DFT results

| compound | space group | system | lab value | theory | remark | result |
|---|---|---|---|---|---|---|
| ZnNiH3 | Pm-3m | - | - | LDA | - | volume 6.8 Å³/atom |
| BaLaAgS3 | Cmcm | +1.5% uniaxial strain along [001] | - | HSE06 | - | computed direct gap Eg,dir 2.974 eV; strain energy 1.283 meV/atom; applied uniaxial stress (σ > 0 for tension) 1.025 GPa |
| Ta2WNb2 | I4mm, #107 | - | - | r²SCAN+SOC | - | electronic density of states near the Fermi level (within about 0.2 eV) 1.133 states/eV per atom |
| Zr2TiNb6 | Fmmm | - | - | HSEsol | - | electronic density of states near the Fermi level (within about 0.2 eV) 1.152 states/eV per atom |
| sphalerite (zinc monosulfide) | - | uniaxial strain ε = +2% along [001] | unstrained ZnS (sphalerite, F-43m): band gap = 3.6 eV | PBEsol+U+D3(BJ)-ATM | - | computed direct gap Eg,dir 2.316 eV |
| ZnAs2 (zinc diarsenide) | I4122, #98 | - | ZnAs2 (P21/c): volume = 23.29 Å³/atom (diffraction) | PBEsol+D3 | - | volume 20.2 Å³/atom |
| 1T-NbTe2 | P-3m1 | +2.25% uniaxial strain along [11-20] | unstrained NbTe2 (phase not stated): band gap = 0 eV (metallic, no gap) | HSE12 | - | computed E_gap 0.00 eV |
| WAlC2 | P3m1, #156 | - | - | LAK | - | electronic density of states near the Fermi level (within about 0.2 eV) 0.428 states/eV per atom; ⟨vF⟩ 3.042 10⁵ m/s |
| Ti2InC | P63/mmc, #194 | - | resistivity = 20 μΩ cm (polycrystal, 295 K), resistivity = 20 μΩ cm (300 K) | GGA-PBEsol | - | ρab (phonon-limited, 300 K) 8.461 uOhm cm; phonon-limited electrical resistivity ρc at room temperature 39.90 uOhm cm; total EPC strength λ 0.125; electron MFP at room temperature 18.56 nm |
| YFI2 | P63/mmc, #194 | - | - | PET-MAD-S 1.6+D3(BJ) (machine-learned potential) | - | shear modulus (VRH average) 16.40 GPa; Young's modulus E in the Hill approximation 41.33 GPa; elastic stiffness constant C11 89.24 GPa; elastic stiffness constant C12 34.78 GPa; elastic stiffness constant C13 6.82 GPa; elastic stiffness constant C33 30.55 GPa |
| Cd3Zn3Te5Se | Cm, #8 | - | - | LDA | doubtful: it includes the strain energy of another functional's geometry | formation energy per atom -0.27 eV atom⁻¹ |
| Ag2ZnGeS2Te2 | Fmm2 | - | - | r²SCAN | - | lowest optical phonon frequency at Γ (imaginary shown as negative) 24.30 1/cm |
| frankdicksonite (barium difluoride) | - | -1.6% biaxial strain parallel to (110) | - | r²SCAN | - | strain energy 3.874 meV/atom; average in-plane stress (tensile positive) -1.672 GPa |
| Rb2VF4 | I4/mmm, #139 | - | - | WC | - | electron effective mass m* 0.49 m_0 |
| Pt8AgAu | P2/m, #10 | - | - | r²SCAN | - | crystal density 19.82 g/cc; average distance from each atom to its closest neighbor 2.775 Å; lattice parameter along the a axis 4.821 Å; length of lattice vector b 2.775 Å; c 11.79 Å; interaxial angle β in the conventional cell 97.94 degrees |
| TaCrIr10 | C2/m, #12 | - | - | r²SCAN | - | average distance from the Cr site to its 12 nearest neighbors 2.708 Å |
| As4Se3 | R-3m | at 1.5 GPa | - | sX-LDA | - | computed E_gap 0.00 eV |
| ordered Zr2Si0.5Sn0.5 | I422, #97 | - | - | rev-vdW-DF2 | - | electronic density of states near the Fermi level (within about 0.2 eV) 0.515 states/eV per atom |
| RbH2I | Pmmn | - | - | rVV10 | without LO-TO splitting | top zone-centre optical mode 4204 1/cm |
| BeHg3TeS3 | R3m | -0.8% uniaxial strain along [1-100] | - | HSE06 | - | computed direct gap Eg,dir 1.258 eV; strain energy 0.258 meV/atom; applied uniaxial stress (σ > 0 for tension) -0.417 GPa |
| LuTaN2O | Pmc21, #26 | lattice parameters set to LaTaN2O values | - | HSE06 | - | lowest optical phonon frequency at Γ (imaginary shown as negative) 64.05 1/cm |
| theta-aluminum(III) oxide | - | - | Al2O3 (phase not stated): Debye temperature = 920 K (approximate) | r²SCAN | - | ΘD (elastic) 887.4 K |
| CaInGeH | P3m1 | - | - | r²SCAN | without LO-TO splitting | top zone-centre optical mode 1178 1/cm |
| Pd5SnSe2 | I4/mmm, #139 | +3% biaxial strain parallel to (001) | - | rev-vdW-DF2 | - | electronic density of states near the Fermi level (within about 0.2 eV) 0.523 states/eV per atom |
| ordered Ba0.8Ca0.2Se | R-3m, #166 | +3.38% [0001]/[1-100] shear strain | - | PET-MAD-S 1.6 (machine-learned potential) | - | strain energy 4.047 meV/atom; σ_shear 1.126 GPa |
| NaLiGeF6 | P312, #149 | - | - | PBEsol+D3(BJ) | - | electron effective mass m* 0.77 m_0 |
| Sc2Si | I4/mcm, #140 | - | - | GGA-PBEsol | - | electronic density of states near the Fermi level (within about 0.2 eV) 1.527 states/eV per atom; shear modulus (VRH average) 42.27 GPa; Young's modulus E in the Hill approximation 109.0 GPa; elastic stiffness constant C11 128.2 GPa; elastic stiffness constant C12 75.30 GPa; elastic stiffness constant C13 66.11 GPa |
| CdGeAsSb | Cc, #9 | - | - | r²SCAN | - | formation energy per atom -0.07 eV atom⁻¹ |
| Ca2MgTe3 | Cc, #9 | - | - | r²SCAN | - | computed E_gap 3.25 eV |
| Fe3Se | Cmcm, #63 | - | - | SevenNet-0 (machine-learned potential) | doubtful: it relaxed to a cell whose proportions differ from the given one's by over 8% | lowest optical phonon frequency at Γ (imaginary shown as negative) 53.79 1/cm |
| L12 Fe3Ge | - | uniaxial strain ε = -1% along [111] | unstrained Fe3Ge (cubic L1_2 (ε1), Pm-3m): saturation moment per atom = 1.65 μB (0 K) | r²SCAN | - | net magnetic moment μ 1.96 μ_B/atom |
| La3CuSnSe7 | P63, #173 | -2.4% biaxial strain parallel to (0001) | - | r²SCAN | - | static εr 15.9 |